{"formula": "U2ReAl3", "sg": "P63/mmc", "xc": "DFT-r2SCAN", "theoretical VBM–CBM gap [eV]": 0.00}
{"formula": "Au₂AgZn₄", "sg": "R3̄m, no. 166", "case": "(101̄1) facet, d_slab = 11.1 Å", "xc": "r2SCAN+SOC", "theoretical VBM–CBM gap [eV]": 0.00}
{"formula": "scheelite-type CsTcO4", "sg": "I41/a", "case": "(100) surface, 9.0 Å film", "xc": "SOGGA", "theoretical VBM–CBM gap [eV]": 3.29}
{"formula": "TaCo₄Al₃", "sg": "I4/mmm, no. 139", "xc": "HSE12", "theoretical VBM–CBM gap [eV]": 0.00}
{"formula": "RbSc₅Te₇Se", "sg": "Cm, no. 8", "xc": "DFT-PBEsol", "theoretical VBM–CBM gap [eV]": 0.19}
{"formula": "Ge₅S₂SeTe₂", "sg": "Cm, no. 8", "case": "(010) facet, d_slab = 7.9 Å", "xc": "DFT-HSE06", "theoretical VBM–CBM gap [eV]": 0.80}
{"formula": "ScHf₃C₂S₂", "sg": "P3m1, no. 156", "xc": "HSEsol", "theoretical VBM–CBM gap [eV]": 0.00}
{"formula": "YPt₄Ge", "case": "thin film exposing the (001) face, roughly 14 angstroms thick, using the ordered phase's crystallographic axes, outermost yttrium atoms replaced by lanthanum", "xc": "HISS", "theoretical VBM–CBM gap [eV]": 0.00}
{"formula": "V₄Rh₅", "case": "thin film exposing the (100) face, ~8 Å thick ({110} of the parent cubic lattice)", "xc": "HSE12", "theoretical VBM–CBM gap [eV]": 0.00}
{"formula": "HfZr2TiS4O4", "sg": "C2", "xc": "rMS-RPBEl", "theoretical VBM–CBM gap [eV]": 0.80}
{"formula": "Co₃Pt₅", "sg": "P4/mmm, no. 123", "case": "(110) facet, d_slab = 5.7 Å", "xc": "HSEsol", "theoretical VBM–CBM gap [eV]": 0.00}
{"formula": "Sr2CdGe2OS6", "sg": "P-421m", "expt.": "band gap = 3.13 eV (powder, 295 K, diffuse reflectance)", "xc": "DD-PBE0", "theoretical VBM–CBM gap [eV]": 4.14}
{"formula": "Zr2TiS4Se2", "sg": "Cm", "xc": "HSE06+D3(BJ)", "theoretical VBM–CBM gap [eV]": 1.06}
{"formula": "Al3Ga5N4P4", "sg": "P1", "xc": "r2SCAN0", "theoretical VBM–CBM gap [eV]": 2.10}
{"formula": "Ru₂Co", "sg": "P3̄m1, no. 164", "xc": "DFT (LDA)", "theoretical VBM–CBM gap [eV]": 0.00}
{"formula": "Ta₃V₃FeIr", "sg": "R3, no. 146", "xc": "DFT-HSE06", "theoretical VBM–CBM gap [eV]": 0.00}
{"formula": "ZrRhPdAl", "sg": "I4̄m2, no. 119", "case": "(100) facet, d_slab = 8.3 Å", "xc": "SCAN+rVV10", "theoretical VBM–CBM gap [eV]": 0.00}
{"formula": "Ir₃Rh", "sg": "P6₃/mmc, no. 194", "case": "(0001) facet, d_slab = 4.4 Å", "xc": "HSEsol", "theoretical VBM–CBM gap [eV]": 0.00}
{"formula": "Zr4CoPd", "sg": "P4/mcc", "xc": "DFT-r2SCAN", "theoretical VBM–CBM gap [eV]": 0.00}
{"formula": "Ti4NiGe3", "sg": "I4/mcm", "case": "(101) surface, 11.0 Å film", "xc": "HISS", "theoretical VBM–CBM gap [eV]": 0.00}
{"formula": "Pb3SSe2", "sg": "C2/m", "xc": "DFT-HSE06", "theoretical VBM–CBM gap [eV]": 0.68}
{"formula": "Ni₂CuTe₆", "sg": "C2/m, no. 12", "xc": "HSE06+D3(BJ)", "theoretical VBM–CBM gap [eV]": 0.00}
{"formula": "CdSn₅Se₆", "sg": "C2/m, no. 12", "case": "(010) facet, d_slab = 12.5 Å", "xc": "DFT-r2SCAN", "theoretical VBM–CBM gap [eV]": 0.99}
{"formula": "MgCN₂", "sg": "Pnma, no. 62", "case": "(010) facet, d_slab = 6.5 Å", "xc": "HISS", "theoretical VBM–CBM gap [eV]": 5.63}